compound, space group, system, method, remark, result, observed
4H-ZnS, P63mc, +1% uniaxial strain along [0001], HSE06+BSE, -, real part of the complex refractive index at 589 nm with excitonic effects 2.626, "unstrained ZnS (zincblende, F-43m): refractive index 2.4 (300 K)"
V2AlC MAX phase, P63/mmc, -1.5% biaxial strain in the (10-10) plane, r2SCAN meta-GGA, -, resistivity ρ at 300 K 17 μΩ-cm, unstrained V2AlC (P63/mmc): resistivity 25 μΩ cm (300 K)
Ag2CdSiS4, I-42m, -, HISS, -, mean atomic volume 22 Å^3/atom, -
H2HfSSe, C2/m, -, SevenNet-0+D3(BJ) (machine-learned potential), -, B0 35 GPa, -
S2SeTeZn4, I-42m, -, Stillinger-Weber (force field), -, lowest zone-center optical phonon frequency (negative if imaginary) 117.9 cm^-1, -
CNTiV, P4mm, -, r2SCAN meta-GGA, -, N(E) within ~0.2 eV of EF 0.546 states/eV per atom, -
CaCl3In, Cmcm, at the lattice parameters of CaInBr3, GW (G0W0 from r2SCAN), -, computed bandgap energy 5.6 eV, -
Al8Si, I4/mmm, -, PBEsol+D3(BJ), -, computed bandgap energy 0.0 eV, -
CdI2-type O2Pt, -, -, HSE06+D3(BJ), -, mean atomic volume 11 Å^3/atom, -
InN2Sc, R3m, -0.5% isotropic strain within the (0001) plane, HSE06 hybrid DFT, -, computed bandgap energy 2.2 eV, -
AlIn3P4, P3m1, -, r2SCAN meta-GGA, without LO-TO splitting, highest optical phonon frequency at Γ 431 cm^-1, -
Re3Si4, I4/mmm, -, DFT (PBEsol), -, N(E) within ~0.2 eV of EF 0.374 states/eV per atom, -